Calculated properties

Zn5HgS6 in P3m1, No. 156 by DFT (PBEsol) → hole mass (harmonic mean over directions) 0.488 m_e
TaInSr2O6 in C2/m, No. 12, (100) biaxial strain, ε = +2% by TPSS → calculated smallest direct gap 3.792 eV [lab value: unstrained TaInSr2O6 (P21/c): band gap = 3.84 eV (powder, diffuse reflectance)]
NbN in P6_3mc, No. 186 by HSE03 → calculated band gap 0.00 eV [lab value: NbN (Fm-3m): band gap = 0 eV (a metal, no gap)]
MnHf3Y4O14 in R-3m, No. 166 by PBE+U → energy of formation -3.74 eV per atom
Mo3NbC2N2 in P3m1, No. 156, uniaxially strained by -0.8% along [11-20] by MACE-MPA-0 (machine-learned potential) → energy relative to the unstrained cell 0.898 meV/atom, uniaxial stress, positive in tension -3.440 GPa
brannerite-type V2ZnO6, uniaxially strained by -3.6% along [010] by DFT-LDA → hole mass (harmonic mean over directions) 1.135 m_e, energy relative to the unstrained cell 8.211 meV/atom, uniaxial stress, positive in tension -6.421 GPa
MnBa2S3 in P-6, No. 174 by SevenNet-0 (machine-learned potential) (remark: doubtful: it relaxed to a cell whose proportions differ from the given one's by over 8%) → energy of formation -1.39 eV per atom
CoNiO4, sheet, +1% uniaxial strain along a shortest lattice vector by PET-OMat-S (machine-learned potential) → energy relative to the unstrained cell 0.964 meV/atom, uniaxial stress, positive in tension 1.349 N/m
Al5YN6 in P-3m1, No. 164, at 4 GPa by rev-vdW-DF2 → calculated smallest direct gap 1.211 eV
Sn8AuNi in C222, No. 21, (001) biaxial strain, ε = +1% by DFT-LDA → longest distance from Ni to its first shell of neighbours 2.680 Å, strain normal to the (001) plane -0.642 %
YP in Fm-3m, No. 225 by DFT (PBEsol) → density of states within about 0.2 eV of the Fermi level 0.114 states/eV per atom, shear modulus (Hill average) 61.98 GPa, Young's modulus (Hill average) 151.7 GPa, elastic constant C11 220.9 GPa, elastic constant C12 27.08 GPa, elastic constant C44 45.59 GPa
Ta3HfSi4 in Pmma, No. 51 by SCAN → calculated band gap 0.00 eV
BaAl2SnO6 in R32 by DFT (PBE) → calculated smallest direct gap 0.330 eV
SnMgSiGeN4 in Cm, +2% biaxial strain in the (001) plane by PET-OMAD-S (machine-learned potential) → energy relative to the unstrained cell 7.584 meV/atom, mean in-plane stress, positive in tension 4.556 GPa
alpha-Si3N4 by GFN1-xTB (tight binding) → mean electron mass 0.88 electron masses [lab value: Si3N4 (amorphous): electron mass = 0.5 m_e (film, approximate value)]
SnAu6Ge in Pmm2, No. 25 by PET-OMAD-S (machine-learned potential) → volume 17.8 Å³ per atom
ZnMnAs in P4/nmm by BLYP → density of states within about 0.4 eV of the Fermi level 0.705 states/eV per atom, largest spin moment on one atom 2.862 μB
Ga3PSb2 in C222_1, No. 20 by DFT (PBEsol) (remark: doubtful: it includes the strain energy of another functional's geometry) → energy of formation -0.18 eV per atom
Al13Pd7Mn6 in R-3, No. 148 by DFT (PBE) → energy of formation -0.49 eV per atom
MoSeS in P-3m1, No. 164 by PBE0@PBE → calculated band gap 1.75 eV [lab value: MoSeS (P3m1): band gap = 1.96 eV (film, 1 layer, 13 K, scanning tunnelling spectroscopy)]
ZnSO4 in F-43m, No. 216 by r2SCAN meta-GGA → calculated band gap 5.01 eV
CuIn in P3m1 by DFT (PBEsol) → density 8.254 g/cm³, mean distance to the nearest neighbour 2.590 Å, lattice constant a 3.109 Å, lattice constant c 8.575 Å, mean distance from the Cu site to its 12 nearest neighbours 2.849 Å
MgS in P63mc, -1% uniaxial strain along [1-100] by PBEsol+D3 → calculated band gap 3.46 eV
Co4GeSi in Pmn2_1, No. 31 by DFT (PBEsol) → net moment 0.20 μB per atom